Within hybrid DFT (HSE06), a neutral Al vacancy (site 3 of 3) in GaAl3O6 (space group R3) (70-atom cell) is found to have a calculated widest DOS gap near the Fermi level E_F of 4.995 eV, a calculated gap between the highest occupied and lowest unoccupied levels of 0.370 eV, a M_tot per cell of 3 Bohr magnetons and a max. atomic spin moment m_s of 0.526 Bohr magnetons. Experimentally, GaAl3O6 (alloy, R-3c) has a band gap of 7.88 eV (film, XPS energy-loss onset).

An indium dopant on a titanium site (site 1 of 2) in ordered Hf0.25Ti0.75O2 (space group #21) (1 of 9 replaced) was studied in DFT (PBEsol), where its M_tot per cell equals 1 Bohr magnetons and its max. atomic spin moment m_s equals 0.416 Bohr magnetons.

Within DFT (PBE), the (100) facet of ordered In0.8Al0.2P0.4As0.6 (space group #5) (14.0 Å thick film) (remark: doubtful: it includes the strain energy of another functional's geometry) is found to have an E_surf of 0.7 J m-2.

Within DFT (PBEsol), Pt5CdAs (space group #123) (remark: doubtful) is found to have an average DOS within approximately ±0.4 eV of the Fermi level of 0.437 states/eV per atom.

Within DFT (PBE), Li2SrPbN2 (space group Fmmm) is found to have an average DOS within approximately ±0.4 eV of the Fermi level of 0.156 states/eV per atom and an ω_max(Γ) of the simulation cell of 666.0 cm-1.

The (010) facet of ordered Ge0.5Si0.5O2 (space group #14) (6.6 Å thick film) was studied in DFT (PBEsol), where its ionisation energy equals 8.4 eV.

Within DFT (PBEsol), TiMoN2 (space group #164) is found to have an average DOS within approximately ±0.4 eV of the Fermi level of 0.338 states/eV per atom.

Within DFT (PBE), the (10-10) surface of Li5Mg (space group P-62m) (13.7 Å film) (remark: doubtful: it includes the strain energy of another functional's geometry) is found to have an E_surf of 0.5 J m-2.